{"formula": "cuprite cuprous oxide", "xc": "PET-OMAD-S (machine-learned potential)", "compression modulus [GPa]": 124, "measured": "bulk modulus 111.96 GPa (298 K, adiabatic)"}
{"formula": "cubic In2MoKF6", "sg": "Fm-3m, #225", "xc": "DFT-PBE", "mass density [g/cm^3]": 4.101, "avg. NN distance r_NN [Å]": 2.349, "a [Å]": 9.186, "average distance from the In site to its 12 nearest neighbors [Å]": 3.256}
{"formula": "molybdenum", "case": "+1.2% uniaxial strain along [111]", "xc": "DFT-PBE", "mean density of states in a window of roughly ±0.2 eV centred on E_F [states/eV per atom]": 0.629, "average Fermi velocity [10⁵ m/s]": 7.851, "strain energy per atom [meV per atom]": 2.009, "σ_uniaxial (tensile > 0) [GPa]": 3.130}
{"formula": "cubic potassium hexachlorotellurate", "xc": "DFT (LDA)", "hole conductivity effective mass (directional harmonic mean) [m0]": 1.699}
{"formula": "rock-salt NaF", "sg": "Fm-3m", "case": "+1.5% biaxial strain in the (111) plane", "xc": "DFT (LDA)", "strain energy per atom [meV per atom]": 1.474, "average of the two in-plane principal stresses (tension taken as positive) [GPa]": 1.371}
{"formula": "cubic Hg6Mo", "sg": "Fm-3m, #225", "xc": "DFT-PBEsol", "enthalpy of formation [eV per atom]": 0.18}
{"formula": "bismuth oxybromide", "case": "two-dimensional (2D) nanosheet", "xc": "DFT-PBEsol", "average in-plane Young's modulus Y_2D [N/m]": 87.26}
{"formula": "FeScCl6", "case": "two-dimensional (2D) nanosheet, +1% biaxial strain in its plane", "xc": "DFT-PBE", "net magnetization [μ_B/atom]": 0.62}
{"formula": "SiGe", "sg": "R-3m", "xc": "DFT-PBE", "isotropic shear modulus μ (Hill approximation) [GPa]": 55.62, "Hill Young's modulus E_H [GPa]": 133.3, "C11 [GPa]": 156.0, "C12 [GPa]": 37.36, "C13 [GPa]": 28.78}
{"formula": "wurtzite cadmium sulfide", "xc": "mBJ", "hole conductivity effective mass (directional harmonic mean) [m0]": 0.584, "measured": "hole mass 0.8 m_e (300 K)"}
{"formula": "α-alumina", "sg": "R-3c, #167", "case": "at 15 GPa", "xc": "GW (G0W0 from PBE)", "theoretical VBM–CBM gap [eV]": 9.62, "measured": "Al2O3 (α, R-3c) at ambient pressure: band gap 8.8 eV (300 K)"}
{"formula": "rhombohedral Sn2SeTe", "sg": "R-3m, #166", "case": "on the lattice of Ge2SeTe", "xc": "DFT-PBE", "avg. NN distance r_NN [Å]": 2.886, "average distance from the Sn site to its 6 nearest neighbors [Å]": 2.921}
{"formula": "trigonal Zn2CdMgS4", "sg": "P3m1, #156", "case": "+1.5% uniaxial strain along [11-20]", "xc": "PBE+D3(BJ)+U", "hole conductivity effective mass (directional harmonic mean) [m0]": 0.605, "strain energy per atom [meV per atom]": 0.924, "σ_uniaxial (tensile > 0) [GPa]": 0.952}
{"formula": "orthorhombic Cd2SSe", "sg": "I212121, #24", "case": "+2% biaxial strain in the (001) plane, other dimensions held", "xc": "DFT-r2SCAN", "avg. NN distance r_NN [Å]": 2.611, "minimum distance from S to its nearest neighbors [Å]": 2.586, "maximum first-shell bond length around sulfur [Å]": 2.596}
{"formula": "Cu2SnS3", "sg": "Cc", "case": "-1.6% biaxial strain in the (100) plane", "xc": "DFT-PBEsol", "maximum first-shell bond length around tin [Å]": 2.501, "out-of-plane strain normal to (100) [%]": 1.276}
{"formula": "orthorhombic AlGa2N3", "sg": "Imm2, #44", "case": "-1% uniaxial strain along [010]", "xc": "HSE06@PBE", "theoretical VBM–CBM gap [eV]": 3.83, "measured": "AlGa2N3 (alloy, P63mc): band gap 4.09 eV (film, photoluminescence peak)"}
{"formula": "hexagonal Co6HfGe3Si3", "sg": "P-6m2, #187", "xc": "PET-OMat-S (machine-learned potential)", "C44 [GPa]": 92.82, "polycrystalline Poisson's ratio ν (Hill average)": 0.254, "polycrystalline longitudinal sound velocity [km/s]": 6.246, "transverse acoustic velocity v_T in polycrystalline form [km/s]": 3.589, "Debye temperature from elastic constants [K]": 510.6}
{"formula": "trigonal silicon carbide", "sg": "P3m1, #156", "case": "+1.2% biaxial strain in the (10-10) plane", "xc": "GFN1-xTB (tight binding)", "average volume per atom [Å^3/atom]": 11.5, "measured": "unstrained SiC (R3m): volume 10.34 Å³/atom (diffraction)"}
{"formula": "tetragonal TiAlPbLaO6", "sg": "P42/mmc, #131", "case": "-3% biaxial strain in the (001) plane", "xc": "DFT-HSE06", "theoretical lowest direct bandgap [eV]": 3.465}
{"formula": "rhombohedral Al7Te10", "sg": "R32, #155", "case": "-0.5% biaxial strain in the (10-10) plane", "xc": "DFT-PBEsol", "theoretical lowest direct bandgap [eV]": 1.437}
{"formula": "rhombohedral NbTaLi2O6", "sg": "R-3, #148", "case": "+2% biaxial strain in the (10-10) plane, other dimensions held", "xc": "MACE-MPA-0 (machine-learned potential)", "strain energy per atom [meV per atom]": 9.412, "average of the two in-plane principal stresses (tension taken as positive) [GPa]": 6.592}
{"formula": "orthorhombic AlIn2P2Sb", "sg": "Imm2, #44", "xc": "MACE-MPA-0 (machine-learned potential)", "average volume per atom [Å^3/atom]": 27.3}
{"formula": "rhombohedral Li4PCl", "sg": "R-3m, #166", "case": "+2% biaxial strain in the (0001) plane", "xc": "revPBE+D3(BJ)", "remark": "doubtful", "hole conductivity effective mass (directional harmonic mean) [m0]": 0.533}
{"formula": "rhombohedral Ca2PI", "sg": "R-3m, #166", "case": "+2.4% uniaxial strain along [11-20], other dimensions held", "xc": "HSE06@PBE", "theoretical VBM–CBM gap [eV]": 2.63}
{"formula": "Cu2In3Sn", "sg": "Amm2", "case": "at 4.5 GPa", "xc": "DFT-r2SCAN", "theoretical VBM–CBM gap [eV]": 0.00}
{"formula": "orthorhombic MoCo6Ca4O16", "sg": "Fmm2, #42", "xc": "PBE+U", "net magnetization [μ_B/atom]": 0.00}
{"formula": "orthorhombic Ni2CoCu3P3", "sg": "Amm2, #38", "case": "-0.5% biaxial strain in the (010) plane", "xc": "DFT-PBE", "remark": "doubtful", "out-of-plane strain normal to (010) [%]": 0.593}
{"formula": "orthorhombic MnNa2Cl4", "sg": "Pbam, #55", "case": "+3% uniaxial strain along [001]", "xc": "WC", "net magnetization [μ_B/atom]": 0.71}
{"formula": "Hf2ZrTiO8", "sg": "Pmm2", "xc": "GW (G0W0 from PBE)", "theoretical VBM–CBM gap [eV]": 3.98}
{"formula": "trigonal Ga4Se3S", "sg": "P3m1, #156", "xc": "PBE+D3(BJ)", "remark": "without LO-TO splitting", "maximum zone-center phonon frequency (no LO-TO splitting) [cm^-1]": 324, "measured": "Ga4Se3S (alloy, P-6m2): highest zone-centre phonon 324.9 cm⁻¹ (300 K, Raman scattering)"}
{"formula": "monoclinic Ni4LaCsAs4", "sg": "C2/m, #12", "xc": "DFT-PBEsol", "mean density of states in a window of roughly ±0.2 eV centred on E_F [states/eV per atom]": 0.672}
{"formula": "rhombohedral HfLi8O6", "sg": "R-3, #148", "xc": "DFT-PBEsol", "hole conductivity effective mass (directional harmonic mean) [m0]": 1.232}